C54 Si2Ti [#70], N_i (q = 0), under +2.4% of biaxial strain in the (001) plane, 36-atom cell / DFT (r2SCAN) / electronic density of states near the Fermi level (within about 0.4 eV) 0.328 states/eV per atom
BrKO3 [#160], Br_i (q = 0), 45-atom cell, from the pure elements / MACE-MPA-0 (machine-learned potential) / defect formation energy 0.84 eV
NbSe4TaTe4 [#3] / DFT-PBEsol / crystal density 7.197 g/cm^3 / average nearest-neighbour interatomic distance 2.700 Å / lattice parameter a 6.204 Å / unit cell dimension b 6.229 Å / cell length c 6.568 Å / β angle of the conventional unit cell 90.03 deg
IrSe2 [#205] / DFT (LDA) / volume per atom 18.1 Å³ per atom; vs experiment: IrSe2 (Pnma): volume 19.35 Å³/atom (diffraction)
CFeRuTe [#31] / PBE+D3(BJ) / net spin moment 0.36 μB per atom
zinc blende AsGa (110) [#216], 10.2 Å film / DFT-PBE / surface energy σ 0.57 J m-2; vs experiment: surface energy 0.73 J/m² (single crystal, (110) face, indentation bend fracture)
YAlO3 [R-3c], (11-20) surface, 5.3 Å film / WC / electron affinity (EA) 2.09 eV
K3P (0001) [#194], 9.7 Å film / DFT-PBEsol (remark: doubtful: it includes the strain energy of another functional's geometry) / surface energy σ 0.20 J m-2